| Compound | Symmetry | Case | experiment | Theory | Remark | Highest-frequency Γ mode without LO–TO splitting [cm^-1] |
|---|---|---|---|---|---|---|
| TaCr2Mn | F-43m | +2.4% biaxial strain in the (111) plane | - | PET-OMat-S (machine-learned potential) | without LO-TO splitting | 273 |
| trigonal LaMgNi2Ga2 | P-3m1, No. 164 | under 9 GPa | - | r2SCAN | without LO-TO splitting | 342 |
| tetragonal MoFe2ScN | P4/mmm, No. 123 | - | - | SevenNet-l3i5 (machine-learned potential) | not the ground state; without LO-TO splitting | 448 |
| tetragonal ordered In0.4Ga0.4Al0.2Sb | I-4m2, No. 119 | - | - | r2SCAN | without LO-TO splitting | 320 |
| Rb2K2CdSb2 | R-3m | - | - | PET-OMat-S (machine-learned potential) | without LO-TO splitting | 203 |
| orthorhombic BeHF | I2_12_12_1, No. 24 | biaxial ε_∥ = -1%, (100) plane | - | PBEsol | without LO-TO splitting | 2017 |
| tetragonal CaH2 | P4_2/mnm, No. 136 | - | - | PBEsol | without LO-TO splitting | 1236 |
| Mg2PtAg | Cmmm | - | - | HSE06 | without LO-TO splitting | 278 |
| Sc2PdRh | P4/mmm | - | - | PBEsol | without LO-TO splitting | 282 |
| Al4PAs3 | Pmm2 | -3% uniaxial strain along [001] | - | PBEsol | without LO-TO splitting | 418 |
| tetragonal IrPt | P4/nmm, No. 129 | - | - | PBEsol | without LO-TO splitting | 210 |
| tetragonal Ba2Ga | I4/mmm, No. 139 | - | - | LDA | without LO-TO splitting | 110 |
| spinel Hf3N4 | - | - | - | PBEsol | without LO-TO splitting | 814 |
| rhombohedral Y2In2AlN5 | R-3m, No. 166 | [0001]–[11-20] shear strain: +1.5% | - | r2SCAN | without LO-TO splitting | 644 |
| trigonal MgCd4ZnSe6 | P3m1, No. 156 | - | - | PBEsol | without LO-TO splitting | 300 |
| Sr2BaPbTe4 | P2/m | - | - | PET-OMAD-S (machine-learned potential) | without LO-TO splitting | 134 |
| tetragonal IrRhIn2 | P4/mmm, No. 123 | - | - | PBEsol | without LO-TO splitting | 204 |
| In2S2Se | Immm | - | - | rev-vdW-DF2 | without LO-TO splitting | 291 |
| tetragonal LiSr2PO | P4/mmm, No. 123 | - | - | SG4 | without LO-TO splitting | 388 |
| Ba2CaTaSe6 | C2/m | - | - | MACE-MPA-0 (machine-learned potential) | doubtful: it relaxed to a cell whose proportions differ from the given one's by over 8%; without LO-TO splitting | 222 |
| orthorhombic ordered Hf0.2Zr0.8 | Immm, No. 71 | - | - | HSE06 | doubtful: the cells may differ in a second way, such as a distortion that only some of them made, so their differences needn't come from the stated change; without LO-TO splitting | 179 |
| trigonal ordered In0.25Al0.75Sb | P3m1, No. 156 | biaxial ε_∥ = +1%, (11-20) plane | - | PBE0 | without LO-TO splitting | 324 |
| cubic TiRh3 | Pm-3m, No. 221 | - | - | PBEsol | without LO-TO splitting | 225 |
| chalcopyrite AgAlS2 | - | [001] axis strained uniaxially by +2% | - | PBEsol | without LO-TO splitting | 434 |
| cubic HgAt | F-43m, No. 216 | - | - | PET-MAD-S 1.6 (machine-learned potential) | without LO-TO splitting | 50 |
| Nb | Fddd | +1.5% biaxial strain in the (010) plane, other dimensions held | - | PBEsol | without LO-TO splitting | 213 |
| Ca2Hf3O8 | C2/m | +2.25% shear strain between [100] and [010] | - | r2SCAN | without LO-TO splitting | 661 |
| orthorhombic F | Cmce, No. 64 | - | - | MACE-MPA-0+D3(BJ) (machine-learned potential) | doubtful: it relaxed to a cell whose proportions differ from the given one's by over 8%; without LO-TO splitting | 974 |
| LaPt4Al3 | R-3m | +2.25% biaxial strain in the (11-20) plane | - | PET-OMat-S (machine-learned potential) | without LO-TO splitting | 315 |
| cubic TiRu2 | Fd-3m, No. 227 | - | - | HISS+SOC | without LO-TO splitting | 319 |
| monoclinic NbAs2 | C2/m, No. 12 | biaxial ε_∥ = +1.5%, (001) plane | unstrained NbAs2 (monoclinic, C2/m): highest zone-centre phonon = 300 cm⁻¹ (single crystal, 10 K, polarized Raman scattering) | r2SCAN | without LO-TO splitting | 280 |
| tetragonal Sr3Ga2Se6 | I4/mmm, No. 139 | - | - | r2SCAN | without LO-TO splitting | 286 |